Simulation summary

[PET-OMat-S (machine-learned potential)] Cl₄PbRb₂ (C2/m) (remark: doubtful: it relaxed to a cell whose proportions differ from the given one's by over 8%): bulk modulus = 13 GPa
[LDA] RuPd3 (Pm-3m): bulk modulus = 259 GPa
[vdW-DF2] vanadium dioxide (Fm-3m), on the lattice of WO2: bulk modulus = 122 GPa; vs experiment: unstrained VO2 (monoclinic M1, P21/c): bulk modulus = 194 GPa (single crystal, 300 K, single-crystal XRD equation of state)
[r²SCAN+rVV10] Cl₆MgZn₂ (C2/m): bulk modulus = 27 GPa
[PET-MAD-S 1.6 (machine-learned potential)] tantalum disilicide (Cmcm): bulk modulus = 154 GPa; vs experiment: TaSi2 (P6422): bulk modulus = 192.5 GPa (295 K, resonant ultrasound spectroscopy)
[SevenNet-0 (machine-learned potential)] Co₅Mo (Cmmm): bulk modulus = 233 GPa
[SevenNet-l3i5 (machine-learned potential)] Ag₂AlBSe₄ (I-4): bulk modulus = 58 GPa
[r2SCAN] Hg₇In (Fm-3m): bulk modulus = 22 GPa
[PET-MAD-S 1.6 (machine-learned potential)] Na2AgAsS4 (I-4): bulk modulus = 32 GPa
[MACE-MPA-0 (machine-learned potential)] HfN₄Sc₃ (Cmmm): bulk modulus = 217 GPa
[SevenNet-0 (machine-learned potential)] Al₂Pd₅Yb (I4/mmm): bulk modulus = 126 GPa
[PBEsol] AlV₂ (Cmcm): bulk modulus = 166 GPa
[SevenNet-l3i5 (machine-learned potential)] Ag₃Ca₄Ge (R-3m): bulk modulus = 39 GPa
[r2SCAN] Ca3Ag2Sn (P4/mmm), on the lattice of Ca3Ag2Ga: bulk modulus = 51 GPa
[LDA] scandium antimonide (P6₃/mmc), started as wurtzite: bulk modulus = 58 GPa; vs experiment: ScSb (Fm-3m): bulk modulus = 58 GPa (powder, synchrotron X-ray diffraction under pressure)
[SevenNet-0+D3(BJ) (machine-learned potential)] C₆H₁₄Cl₄CoP₂ (P2₁/c): bulk modulus = 16 GPa
[MACE-MPA-0 (machine-learned potential)] Ag₂CuPS₄ (Aem2): bulk modulus = 56 GPa
[PBEsol] Ti3AlN2 (P63/mmc): bulk modulus = 189 GPa
[MACE-MPA-0 (machine-learned potential)] BrI₂Na₃ (Cc), P1 order with 56% unlike pairs: bulk modulus = 12 GPa
[HSE06] MgNa2SnTe4 (I-4) (remark: doubtful: it relaxed to a cell whose proportions differ from the given one's by over 8%): bulk modulus = 20 GPa
[PBEsol] CoIn (Pm-3m): bulk modulus = 150 GPa
[MACE-MPA-0 (machine-learned potential)] Pb3Zn3SeTe5 (Cm) (remark: doubtful: it relaxed to a cell whose proportions differ from the given one's by over 8%): bulk modulus = 11 GPa
[PET-OMat-S (machine-learned potential)] Ni₂PtTi (P4/mmm): bulk modulus = 215 GPa
[MACE-MPA-0 (machine-learned potential)] Co₂NiRu₅ (R-3m): bulk modulus = 245 GPa